Computed values

According to HSE06@PBE, As1 Ga3 In3 P5 in P3m1 (+2% strain along [1-100], no Poisson relaxation) has a theoretical minimum direct band gap of 1.151 eV. At the MGGAC level, SiP in R3m shows a theoretical minimum direct band gap of 2.659 eV. As measured, SiP (Cmc21) has a band gap of 1.71 eV.